We ran MACE-MPA-0 (machine-learned potential) on Sn2Sb2O7 (space group P21/c) and found that its G_Hill is 13.21 GPa, its Young's modulus (Voigt–Reuss–Hill average) is 34.96 GPa, its Voigt-Reuss-Hill Poisson ratio ν_VRH is 0.323, its longitudinal acoustic velocity (polycrystalline average) is 3.369 km/s, its transverse sound velocity v_t of the polycrystalline aggregate is 1.724 km/s and its Debye temperature (elastic) is 211.3 K. We ran GFN1-xTB (tight binding) on wurtzite SiGe and found that its G_Hill is 38.04 GPa, its Young's modulus (Voigt–Reuss–Hill average) is 97.73 GPa and its energy per atom referenced to the P3m1 structure is 10.58 meV atom⁻¹. When PbTiO4 (space group Cmmm) is calculated with DFT-LDA, the G_Hill is 74.00 GPa, the Young's modulus (Voigt–Reuss–Hill average) is 197.0 GPa, the Voigt-Reuss-Hill Poisson ratio ν_VRH is 0.331, the longitudinal acoustic velocity (polycrystalline average) is 6.278 km/s, the transverse sound velocity v_t of the polycrystalline aggregate is 3.156 km/s and the Debye temperature (elastic) is 461.7 K. We ran EAM (force field) on Ni (nickel) and found that its G_Hill is 83.92 GPa, its Young's modulus (Voigt–Reuss–Hill average) is 218.1 GPa, its stiffness matrix element C11 is 241.1 GPa, its stiffness matrix element C12 is 151.2 GPa, its stiffness matrix element C44 is 127.3 GPa and its Voigt-Reuss-Hill Poisson ratio ν_VRH is 0.299. In experiments on it, the shear modulus is 77 GPa (approximate), the Young's modulus is 210 GPa (fcc), the C11 is 245 GPa (fcc), the C12 is 154.9 GPa (single crystal, 300 K), the C44 is 124 GPa (cubic, single crystal, 298 K, adiabatic) and the Poisson's ratio is 0.31 (fcc). We ran MACE-MPA-0 (machine-learned potential) on Ga3P2As (space group No. 156) and found that its G_Hill is 41.27 GPa, its Young's modulus (Voigt–Reuss–Hill average) is 105.2 GPa, its stiffness matrix element C11 is 138.3 GPa, its stiffness matrix element C12 is 50.36 GPa, its stiffness matrix element C13 is 43.48 GPa and its stiffness matrix element C33 is 146.2 GPa. We ran MACE-MPA-0 (machine-learned potential) on Ba4PbSn5O15 (space group No. 123) and found that its G_Hill is 81.76 GPa, its Young's modulus (Voigt–Reuss–Hill average) is 204.0 GPa, its stiffness matrix element C11 is 245.0 GPa, its stiffness matrix element C12 is 79.73 GPa, its stiffness matrix element C13 is 78.69 GPa and its stiffness matrix element C33 is 248.2 GPa. We ran SevenNet-0 (machine-learned potential) on SnSi5Ge6 (space group Pmm2) and found that its G_Hill is 25.43 GPa, its Young's modulus (Voigt–Reuss–Hill average) is 67.71 GPa, its Voigt-Reuss-Hill Poisson ratio ν_VRH is 0.331, its hardness (Vickers, empirical estimate) is 3.841 GPa, its longitudinal acoustic velocity (polycrystalline average) is 4.896 km/s and its transverse sound velocity v_t of the polycrystalline aggregate is 2.461 km/s. When Hg2ZnS3 (space group No. 156) (same cell size and shape as Cd2ZnS3) is calculated with MACE-MPA-0 (machine-learned potential), the G_Hill is 16.90 GPa, the Young's modulus (Voigt–Reuss–Hill average) is 46.26 GPa, the stiffness matrix element C11 is 83.77 GPa, the stiffness matrix element C12 is 43.92 GPa, the stiffness matrix element C13 is 42.39 GPa and the stiffness matrix element C33 is 104.1 GPa. When Co3PtSi4 (space group No. 146) is calculated with GFN1-xTB (tight binding), the G_Hill is 50.50 GPa, the Young's modulus (Voigt–Reuss–Hill average) is 135.9 GPa, the stiffness matrix element C11 is 223.4 GPa, the stiffness matrix element C12 is 124.4 GPa, the stiffness matrix element C13 is 110.9 GPa and the stiffness matrix element C33 is 188.2 GPa. We ran PET-MAD-S 1.6 (machine-learned potential) on LaTeF (space group P4/nmm) and found that its G_Hill is 29.63 GPa, its Young's modulus (Voigt–Reuss–Hill average) is 77.98 GPa, its stiffness matrix element C11 is 110.0 GPa, its stiffness matrix element C12 is 57.61 GPa, its stiffness matrix element C13 is 54.76 GPa and its stiffness matrix element C33 is 86.73 GPa. When Cs2GeI6 (space group No. 225) (same cell size and shape as Cs2SnI6) is calculated with GGA-PBEsol (remark: doubtful), the G_Hill is 2.37 GPa, the Young's modulus (Voigt–Reuss–Hill average) is 6.43 GPa, the stiffness matrix element C11 is 8.30 GPa, the stiffness matrix element C12 is 7.17 GPa, the stiffness matrix element C44 is 5.47 GPa and the Voigt-Reuss-Hill Poisson ratio ν_VRH is 0.358. When WMoCo6 (space group No. 187) is calculated with SevenNet-0 (machine-learned potential), the G_Hill is 73.42 GPa, the Young's modulus (Voigt–Reuss–Hill average) is 201.9 GPa, the stiffness matrix element C11 is 385.0 GPa, the stiffness matrix element C12 is 245.1 GPa, the stiffness matrix element C13 is 196.6 GPa and the stiffness matrix element C33 is 380.4 GPa.